orthorhombic ordered Sn0.125Si0.875 (space group Amm2), neutral V_{Sn}, 32-atom supercell, Sn-rich conditions / LDA (remark: doubtful: it includes the strain energy of another functional's geometry) / E_form 2.47 eV
γ-copper(I) chloride, (110)-oriented surface, 7.5 Å thick film / LDA / calculated direct gap E_g,dir 1.490 eV; vs experiment: bulk CuCl (F-43m): band gap 3.31 eV
γ-molybdenum monocarbide / PBEsol / lattice constant a 2.888 Å / c lattice constant 2.806 Å / ρ_calc 8.842 g/cm^3 / mean nearest-neighbour distance 2.179 Å / shortest nearest-neighbor distance 2.179 Å; vs experiment: a = 2.9, c = 2.82 Å (γ, WC type, phase in sintered diamond-Mo composite, X-ray diffraction), density 8.65 g/cm³ (γ, hexagonal)
trigonal NbWCN (space group P3m1), Ta_{Nb}, 25% Ta substitution / rev-vdW-DF2 / D(E) averaged from about 0.4 eV below to about 0.4 eV above E_F 0.245 states/eV per atom
SnMoS2Se2 (space group P3m1), Sc substituting for Sn, 1 in 4 / PBE+D3(BJ) / substitutional energy -3.80 eV
tetragonal AgBiCr2O8 (space group I-4) / HSEsol / calculated bandgap 2.37 eV
rhombohedral ScIn2AlO6 (space group R3), Ge_{In} (site 1 of 2), 25% Ge substitution / PBEsol / lattice constant a 5.241 Å / c lattice constant 14.05 Å / ⟨d⟩ from the doped site to its 6 NNs 2.153 Å / per-atom volume change ΔV/V_0 -1.122 %
B1 hafnium nitride, neutral C_{i}, 32-atom supercell, Hf-rich conditions / PET-OMAD-S (machine-learned potential) / E_form 4.50 eV
cubic Al3Ni (space group Pm-3m) / PBE / shear sound speed (polycrystalline) 2.982 km/s / Debye temperature from elastic constants 412.3 K
hexagonal lanthanum oxide (space group P-3m1), As_{O} (6-fold site), substituted fraction x = 1/18 / PBE / lattice constant a 4.016 Å / c lattice constant 6.532 Å / ⟨d⟩ from the doped site to its 6 NNs 3.091 Å / per-atom volume change ΔV/V_0 9.399 %
Ru (ruthenium) / optB88-vdW / D(E) averaged from about 0.2 eV below to about 0.2 eV above E_F 0.866 states/eV per atom
awaruite (Ni3Fe), (111)-oriented surface, 4.0 Å thick film / LDA / mean nearest-neighbour distance 2.358 Å / film thickness (nucleus to nucleus) 1.935 Å / shortest nearest-neighbor distance 2.358 Å
vacancy-ordered double perovskite Cs2SnCl6 (space group Fm-3m) / r2SCAN / volume 32.0 Å3/atom; vs experiment: volume 30.97 Å³/atom (diffraction)
cubic Ti4C3N (space group Pm-3m) / PBEsol / D(E) averaged from about 0.4 eV below to about 0.4 eV above E_F 0.248 states/eV per atom
In2O3, (0001) film, about 10 Å thick, with Sc for the outermost In / PBEsol / calculated bandgap 2.02 eV
InAl5N6 (space group Cm), neutral Al vacancy (site 1 of 5), 36-atom cell / r2SCAN (remark: doubtful) / largest single-site spin moment (m_max) 0.475 μ_B
triclinic Hf2TiGeO8 (space group P1) / PBE / volume 10.9 Å3/atom
VTaC2 (space group P4/mmm), (110) surface, 10.9 Å film / PBE / work function φ 3.88 eV
cubic ZnO (zinc oxide) (space group F-43m) / LDA / volume 11.4 Å3/atom; vs experiment: ZnO (P63mc): volume 11.90 Å³/atom (293 K, diffraction)
cubic V4Fe4BiAs3 (space group P-43m) / PBEsol / formation energy per atom -0.31 eV atom⁻¹
rhombohedral YAlO3 (yttrium orthoaluminate) (space group R-3c), (11-20)-oriented surface, 10.6 Å thick film / PBEsol (remark: doubtful: it includes the strain energy of another functional's geometry) / γ_surf 1.46 J/m^2
orthorhombic SnC (tin carbide) (space group Pnnm), As_{Sn}, 6.25% As substitution / PBEsol / lattice constant a 5.862 Å / b-axis lattice constant 6.207 Å / c lattice constant 3.519 Å / ⟨d⟩ from the doped site to its 3 NNs 2.092 Å / per-atom volume change ΔV/V_0 -1.249 %
orthorhombic MgZrNi2In (space group Cmmm) / PET-OMat-S (machine-learned potential) / Hill-averaged shear modulus G_H 41.73 GPa / Hill-averaged Young's modulus 109.7 GPa
tetragonal titanium hydride / PBEsol / lattice constant a 3.177 Å / c lattice constant 4.135 Å / ρ_calc 3.968 g/cm^3 / mean nearest-neighbour distance 1.895 Å / shortest nearest-neighbor distance 1.895 Å; vs experiment: a = 3.193, c = 4.267 Å (diffraction), density 3.9 g/cm³ (tetragonal)
SnGe3O8 (space group Cmmm), neutral Sn-on-Ge antisite (site 1 of 2), 24-atom cell, from the pure elements / rSCAN (remark: doubtful: it includes the strain energy of another functional's geometry) / E_form -0.02 eV
Cd3S2Se (space group Cm), neutral Se vacancy (site 1 of 2), 36-atom cell, from the pure elements / PBEsol / E_form 2.55 eV
rock-salt MgSe (space group Fm-3m) / rSCAN / volume 20.5 Å3/atom
TiN (titanium nitride), (001)-oriented surface, 19.1 Å thick film / PW91 / calculated bandgap 0.00 eV; vs experiment: bulk TiN (rock-salt (B1), Fm-3m): band gap 0 eV (a metal, no gap)
monoclinic OsRuAl4 (space group C2/m), (100)-oriented surface, 8.4 Å thick film / PBEsol / work function φ 3.11 eV
BiSbS3, neutral Sb_{S} (next to 1 Bi and 2 Sb) in a sheet, 20-atom supercell, elemental reference states / PET-OMat-S (machine-learned potential) / E_form 1.13 eV
YCoC2 (space group Amm2) / PBE / D(E) averaged from about 0.2 eV below to about 0.2 eV above E_F 0.405 states/eV per atom / mean Fermi speed 2.293 10⁵ m/s
cubic Sr (strontium) (space group Im-3m), (001)-oriented surface, 7.0 Å thick film / LDA (remark: doubtful: it includes the strain energy of another functional's geometry) / γ_surf 0.43 J/m^2